Calculated properties

Pt3PdSi4 (space group Pm) was studied in r2SCAN, where its density of electronic states g(E) within roughly 0.2 eV on either side of the Fermi level equals 0.225 states/eV per atom.
As measured, SrRuO3 (perovskite, Pnma) has an ordered moment of 1.4 μB (for Ru, neutron diffraction). cubic SrRuO3 (space group Pm-3m) was studied in WC, where its density of electronic states g(E) within roughly 0.2 eV on either side of the Fermi level equals 0.590 states/eV per atom, its near-EF spin polarization equals 7.14 % and its maximum site-projected spin moment equals 0.863 μB.
hexagonal TaNbC2 (space group P-6m2) was studied in LDA+SOC, where its density of electronic states g(E) within roughly 0.2 eV on either side of the Fermi level equals 0.410 states/eV per atom and its average electron speed at the Fermi level equals 4.332 10⁵ m/s.
Within PBEsol, Na2TlBC2 (space group P-6m2) is found to have a density of electronic states g(E) within roughly 0.2 eV on either side of the Fermi level of 0.254 states/eV per atom.
Within r2SCAN+rVV10, Ti2SiGe (space group C2/m) (-3.6% biaxial strain in the (001) plane) is found to have a density of electronic states g(E) within roughly 0.2 eV on either side of the Fermi level of 0.456 states/eV per atom and an average electron speed at the Fermi level of 3.695 10⁵ m/s.
In experiments on MnB2 (P6/mmm), the ordered moment is 2.6 μB (powder, for Mn, neutron diffraction). hexagonal MnB2 (space group P6/mmm) was studied in PBE (remark: not the ground state), where its density of electronic states g(E) within roughly 0.2 eV on either side of the Fermi level equals 0.317 states/eV per atom, its average electron speed at the Fermi level equals 4.838 10⁵ m/s, its near-EF spin polarization equals 0.21 % and its maximum site-projected spin moment equals 1.790 μB.
Within PBE, monoclinic SiSn (space group Cm) (+1.5% uniaxial strain along [010], other dimensions held) is found to have a density of electronic states g(E) within roughly 0.2 eV on either side of the Fermi level of 0.067 states/eV per atom, an E_strain of 1.790 meV atom⁻¹ and a longitudinal stress in uniaxial tension (+) or compression (−) of 1.531 GPa.
Within PBEsol, Al3FeCo2Ni2 (space group I4mm) (-0.8% uniaxial strain along [100]) is found to have a density of electronic states g(E) within roughly 0.2 eV on either side of the Fermi level of 0.590 states/eV per atom, a near-EF spin polarization of -25.23 %, a maximum site-projected spin moment of 2.758 μB, an E_strain of 0.718 meV atom⁻¹ and a longitudinal stress in uniaxial tension (+) or compression (−) of -1.966 GPa.
monoclinic Ag2PbSnS4 (space group C2/m) (-1.6% uniaxial strain along [100]) was studied in PBE+D3, where its density of electronic states g(E) within roughly 0.2 eV on either side of the Fermi level equals 0.215 states/eV per atom.
SrIn2Ag (space group P4/mmm) (-1.5% uniaxial strain along [100]) was studied in PBE, where its density of electronic states g(E) within roughly 0.2 eV on either side of the Fermi level equals 0.351 states/eV per atom, its average electron speed at the Fermi level equals 7.155 10⁵ m/s and its longitudinal stress in uniaxial tension (+) or compression (−) equals -0.717 GPa.
Within RPBE, Fe3CoB4 (space group Pm) (-3% uniaxial strain along [010]) is found to have a density of electronic states g(E) within roughly 0.2 eV on either side of the Fermi level of 0.659 states/eV per atom, a near-EF spin polarization of -64.13 % and a maximum site-projected spin moment of 1.395 μB.
orthorhombic Au3Ag3Sb2 (space group Pmm2) was studied in PBEsol, where its density of electronic states g(E) within roughly 0.2 eV on either side of the Fermi level equals 0.344 states/eV per atom.
tetragonal Sr2TiNbO6 (space group P4/mmm) was studied in LAK, where its density of electronic states g(E) within roughly 0.2 eV on either side of the Fermi level equals 0.227 states/eV per atom.
Within PBEsol, orthorhombic Pb3Sb (space group Pmmm) is found to have a density of electronic states g(E) within roughly 0.2 eV on either side of the Fermi level of 0.567 states/eV per atom.
cubic CoPb2TeO6 (space group Fm-3m) was studied in PBE (remark: not the ground state; doubtful), where its density of electronic states g(E) within roughly 0.2 eV on either side of the Fermi level equals 0.728 states/eV per atom.
Within TPSS, hexagonal ZrMoN2 (space group P-6m2) is found to have a density of electronic states g(E) within roughly 0.2 eV on either side of the Fermi level of 0.405 states/eV per atom and an average electron speed at the Fermi level of 4.456 10⁵ m/s.
Within PBEsol, monoclinic CuIn2Sn2 (space group C2/c) (+1% biaxial strain in the (100) plane) is found to have a density of electronic states g(E) within roughly 0.2 eV on either side of the Fermi level of 0.419 states/eV per atom and a mean in-plane stress (negative in compression) of 0.972 GPa.
hexagonal AuCuV2Te4 (space group P-6m2) (at 15 GPa) was studied in PBE, where its density of electronic states g(E) within roughly 0.2 eV on either side of the Fermi level equals 0.457 states/eV per atom.
monoclinic Mn3Fe3Ga2 (space group C2/m) (+1.6% biaxial strain in the (010) plane) was studied in optB86b-vdW, where its density of electronic states g(E) within roughly 0.2 eV on either side of the Fermi level equals 0.937 states/eV per atom, its near-EF spin polarization equals 1.52 % and its maximum site-projected spin moment equals 1.930 μB.
rhombohedral TiW2Si2C5 (space group R3m) was studied in vdW-DF2, where its density of electronic states g(E) within roughly 0.2 eV on either side of the Fermi level equals 0.454 states/eV per atom.
hexagonal Co4InAl (space group P-6m2) was studied in LDA, where its density of electronic states g(E) within roughly 0.2 eV on either side of the Fermi level equals 1.710 states/eV per atom, its near-EF spin polarization equals -59.42 % and its maximum site-projected spin moment equals 1.135 μB.
cubic TiNbRh4 (space group F-43m) was studied in LDA, where its density of electronic states g(E) within roughly 0.2 eV on either side of the Fermi level equals 1.435 states/eV per atom.
TaVN (space group P4/nmm) was studied in LDA, where its density of electronic states g(E) within roughly 0.2 eV on either side of the Fermi level equals 0.414 states/eV per atom.
bcc In was studied in r2SCAN, where its density of electronic states g(E) within roughly 0.2 eV on either side of the Fermi level equals 0.460 states/eV per atom, its average electron speed at the Fermi level equals 15.43 10⁵ m/s, its elastic stiffness c11 equals 36.25 GPa, its elastic stiffness c12 equals 42.64 GPa and its elastic stiffness c44 equals 5.82 GPa.